Computed values

When Ni23Ge6Se4 (space group Amm2) is calculated with r2SCAN+rVV10, the maximum local moment m_max is 0.20 μ_B, the Js is 0.00 T and the magnitude of the spin polarization at the Fermi level is 0.00 %.
We ran r²SCAN on Al6Fe10B (space group P-31m) and found that its maximum local moment m_max is 2.54 μ_B, its Js is 1.30 T, its magnitude of the spin polarization at the Fermi level is 49 % and its lowest energy among non-FM spin configurations, referenced to FM is 106 meV per magnetic atom.
When Ni2Co (space group Immm) is calculated with r²SCAN, the maximum local moment m_max is 2.03 μ_B, the Js is 1.21 T, the magnitude of the spin polarization at the Fermi level is 64 % and the lowest energy among non-FM spin configurations, referenced to FM is 91 meV per magnetic atom.
We ran r²SCAN on La3MnSi5 (space group Fdd2) and found that its maximum local moment m_max is 3.47 μ_B, its Js is 0.22 T, its magnitude of the spin polarization at the Fermi level is 27 % and its lowest energy among non-FM spin configurations, referenced to FM is 17 meV per magnetic atom.
When Gd8Lu4Al17Si3O45N3 (space group P1) is calculated with r²SCAN (remark: the magnetic order is undecided), the maximum local moment m_max is 6.87 μ_B, the Js is 0.00 T and the lowest energy among non-FM spin configurations, referenced to FM is -1 meV per magnetic atom.
When FeNa4S4 (space group P-421c) is calculated with r2SCAN+rVV10 (remark: the magnetic order is undecided), the maximum local moment m_max is 3.16 μ_B, the Js is 0.24 T and the lowest energy among non-FM spin configurations, referenced to FM is 1 meV per magnetic atom.
When La7Mn5Os4O24 (space group P1) is calculated with r²SCAN, the maximum local moment m_max is 4.07 μ_B, the Js is 0.37 T and the lowest energy among non-FM spin configurations, referenced to FM is 9 meV per magnetic atom.
When CoCr2B2 (space group Immm) is calculated with r²SCAN, the maximum local moment m_max is 1.34 μ_B, the Js is 0.00 T, the magnitude of the spin polarization at the Fermi level is 0.00 % and the lowest energy among non-FM spin configurations, referenced to FM is -44 meV per magnetic atom.
When Ca3LaFe8As8 (space group P4/mmm) is calculated with r²SCAN, the maximum local moment m_max is 2.78 μ_B, the Js is 0.00 T, the magnitude of the spin polarization at the Fermi level is 0.00 % and the lowest energy among non-FM spin configurations, referenced to FM is -111 meV per magnetic atom.
We ran r²SCAN on Nb3Co2NiSi3 (space group Pnma) (remark: the magnetic order is undecided) and found that its maximum local moment m_max is 0.23 μ_B, its Js is 0.05 T, its magnitude of the spin polarization at the Fermi level is 30 % and its lowest energy among non-FM spin configurations, referenced to FM is 1 meV per magnetic atom.
We ran r2SCAN+rVV10 on MoSb12As11Te35I (space group Pm) (remark: the magnetic order is undecided) and found that its maximum local moment m_max is 1.94 μ_B, its Js is 0.02 T, its magnitude of the spin polarization at the Fermi level is 12 % and its lowest energy among non-FM spin configurations, referenced to FM is 0.0 meV per magnetic atom.
We ran r2SCAN+rVV10 on PuCl5 (space group C2/c) (remark: the magnetic order is undecided) and found that its maximum local moment m_max is 3.24 μ_B, its Js is 0.21 T and its lowest energy among non-FM spin configurations, referenced to FM is 0.0 meV per magnetic atom.
When CeN (space group Fm-3m) is calculated with r²SCAN (remark: the magnetic order is undecided), the maximum local moment m_max is 0.60 μ_B, the Js is 0.25 T, the magnitude of the spin polarization at the Fermi level is 66 % and the lowest energy among non-FM spin configurations, referenced to FM is 3 meV per magnetic atom.
When Co4Fe3V (space group Im-3m) is calculated with r²SCAN, the maximum local moment m_max is 3.10 μ_B, the Js is 2.04 T, the magnitude of the spin polarization at the Fermi level is 30 % and the lowest energy among non-FM spin configurations, referenced to FM is 14 meV per magnetic atom.
We ran r²SCAN on OsTi2Hf (space group Fm-3m) and found that its maximum local moment m_max is 0.69 μ_B, its Js is 0.42 T, its magnitude of the spin polarization at the Fermi level is 12 % and its lowest energy among non-FM spin configurations, referenced to FM is 9 meV per magnetic atom.
When Zr2AgH3 (space group P4/mmm) is calculated with r²SCAN (remark: the magnetic order is undecided), the maximum local moment m_max is 0.44 μ_B, the Js is 0.03 T, the magnitude of the spin polarization at the Fermi level is 8 % and the lowest energy among non-FM spin configurations, referenced to FM is 4 meV per magnetic atom.
We ran r²SCAN on GaCo2Ge (space group P21) and found that its maximum local moment m_max is 0.74 μ_B, its Js is 0.28 T, its magnitude of the spin polarization at the Fermi level is 48 % and its lowest energy among non-FM spin configurations, referenced to FM is 24 meV per magnetic atom.
When GaFeMn4 (space group C2/m) is calculated with r²SCAN, the maximum local moment m_max is 3.42 μ_B, the Js is 0.00 T, the magnitude of the spin polarization at the Fermi level is 0.00 % and the lowest energy among non-FM spin configurations, referenced to FM is -171 meV per magnetic atom.
We ran r²SCAN on Sn26Pd27Zr25 (space group R3) (remark: the magnetic order is undecided) and found that its maximum local moment m_max is 0.21 μ_B, its Js is 0.00 T, its magnitude of the spin polarization at the Fermi level is 0.00 % and its lowest energy among non-FM spin configurations, referenced to FM is -7.4 meV per magnetic atom.
When CdCl2-type nickel diiodide (space group R-3m) is calculated with r²SCAN, the maximum local moment m_max is 1.42 μ_B, the Js is 0.00 T and the lowest energy among non-FM spin configurations, referenced to FM is -5 meV per magnetic atom. As measured, NiI2 (R-3m) has an ordered moment of 1.6 μB (for Ni, at 4.2 K).
We ran r2SCAN+rVV10 on Mg2MnN2 (space group Immm) and found that its maximum local moment m_max is 2.84 μ_B, its Js is 0.00 T and its lowest energy among non-FM spin configurations, referenced to FM is -66 meV per magnetic atom.
We ran r²SCAN on L10 FePd (space group P4/mmm) and found that its maximum local moment m_max is 3.27 μ_B, its Js is 1.49 T, its magnitude of the spin polarization at the Fermi level is 59 % and its lowest energy among non-FM spin configurations, referenced to FM is 88 meV per magnetic atom. When FePd (P4/mmm) is measured, the ordered moment is 3.01 μB (for Fe, extrapolated from room temperature to 0 K, by neutron diffraction). When FePd (L1_0, P4/mmm) is measured, the saturation magnetisation is 1.382 T (298 K).
We ran r²SCAN on MnIr2Cu (space group P4/nmm) and found that its maximum local moment m_max is 3.25 μ_B, its Js is 0.00 T, its magnitude of the spin polarization at the Fermi level is 0.00 % and its lowest energy among non-FM spin configurations, referenced to FM is -266 meV per magnetic atom.
When chromium antimony triselenide (CrSbSe3) (space group Pnma) is calculated with r2SCAN+rVV10, the maximum local moment m_max is 2.91 μ_B, the Js is 0.30 T and the lowest energy among non-FM spin configurations, referenced to FM is 2 meV per magnetic atom. In the lab, CrSbSe3 (Pnma) shows a saturation moment per atom of 0.6 μB (polycrystal, saturation magnetisation by VSM at 1.8 K).
When Nb5ZnS12 (space group P2/c) is calculated with r2SCAN+rVV10, the maximum local moment m_max is 0.25 μ_B, the Js is 0.00 T and the lowest energy among non-FM spin configurations, referenced to FM is -7 meV per magnetic atom.
When Zr7N10 (space group C2/m) is calculated with r²SCAN (remark: the magnetic order is undecided), the maximum local moment m_max is 0.69 μ_B, the Js is 0.00 T, the magnitude of the spin polarization at the Fermi level is 0.00 % and the lowest energy among non-FM spin configurations, referenced to FM is 0.0 meV per magnetic atom.
When Ni3Zr8IrN8Se8 (space group R-3m) is calculated with r²SCAN (remark: the magnetic order is undecided), the maximum local moment m_max is 1.29 μ_B, the Js is 0.14 T, the magnitude of the spin polarization at the Fermi level is 76 % and the lowest energy among non-FM spin configurations, referenced to FM is 0.0 meV per magnetic atom.
We ran r²SCAN on AlGa2Mn3 (space group Cmmm) and found that its maximum local moment m_max is 3.38 μ_B, its Js is 0.00 T, its magnitude of the spin polarization at the Fermi level is 0.00 % and its lowest energy among non-FM spin configurations, referenced to FM is -61 meV per magnetic atom.
When RhCu6O8 (space group P-1) is calculated with r²SCAN, the maximum local moment m_max is 0.57 μ_B, the Js is 0.06 T and the magnitude of the spin polarization at the Fermi level is 54 %.
When AgGd15Ca8O32 (space group C2/m) is calculated with r²SCAN (remark: the magnetic order is undecided), the maximum local moment m_max is 6.85 μ_B, the Js is 0.09 T and the lowest energy among non-FM spin configurations, referenced to FM is -4 meV per magnetic atom.
We ran r²SCAN on Sc2LuN (space group P63/mmc) and found that its maximum local moment m_max is 0.30 μ_B, its Js is 0.00 T, its magnitude of the spin polarization at the Fermi level is 0.00 % and its lowest energy among non-FM spin configurations, referenced to FM is -7 meV per magnetic atom.
When Pd16Se3 (space group C222) is calculated with r²SCAN (remark: the magnetic order is undecided), the maximum local moment m_max is 0.31 μ_B, the Js is 0.10 T, the magnitude of the spin polarization at the Fermi level is 47 % and the lowest energy among non-FM spin configurations, referenced to FM is 0.0 meV per magnetic atom.